Calculated properties

crystal; space group; system; experimental value; theory; remark; result
hexagonal tin(IV) sulfide; P6_3/mmc; -; SnS2 (P-3m1): formation enthalpy = -150 kJ/mol, or -0.53 eV/atom (298 K, thermochemical tables); LDA; -; E_form -0.21 eV per atom
CoMnO3; R-3; +1.5% uniaxial strain along [0001]; -; PBEsol; -; volume 9.2 Å^3/atom
monoclinic Ge3SiO8; C2/m; -1.6% strain applied along the [001] axis; -; HSE06@PBE; -; calculated bandgap energy 4.35 eV
tetragonal Li2TaSbO6; P4/m; -; -; BLYP+U; -; volume 11.8 Å^3/atom
cubic nickel monoxide; Fm-3m; (110) biaxial strain, ε = -1.6%; unstrained NiO (rock salt, Fm-3m): ordered moment = 2 μB (for Ni); PBEsol; not the ground state; "DOS near E_F (about ±0.2 eV) 0.759 states/eV per atom; Fermi-surface average of v_F 3.130 10⁵ m/s; near-E_F spin polarization -9.91 %; maximum local spin moment 1.286 Bohr magnetons"
orthorhombic SrPbTi2O6; Pmm2; -; Pb0.5Sr0.5TiO3 (alloy): refractive index = 2.27 (film, at 532 nm); r2SCAN; -; "lowest zone-centre optic mode frequency (negative when imaginary) 68.34 cm-1; ⟨ε_∞⟩ 5.798; orientationally averaged refractive index in the long-wavelength limit 2.408"
Pt2GeSi; Pmn21; -; -; PBE; -; E_form -0.56 eV per atom
orthorhombic Hf2GaAl; Cmmm; (010) biaxial strain, ε = -1%; -; PBE; -; "d_max from Ga to its first coordination shell 2.983 Å; strain perpendicular to the (010) plane 1.000 %"
monoclinic Au2AsPO8; C2; -; -; PBE; -; volume 15.9 Å^3/atom
SbIn; C2/m; -; SbIn (F-43m): volume = 34.12 Å³/atom (diffraction); revPBE; -; volume 29.3 Å^3/atom
trigonal InGa5N6; P3m1; (0001) in-plane biaxial strain of +3%, no out-of-plane cell relaxation; -; r2SCAN; -; average electron effective mass 0.13 m0
PdAuAgPb; R-3m; at 5 GPa; -; r2SCAN; -; DOS near E_F (about ±0.2 eV) 0.303 states/eV per atom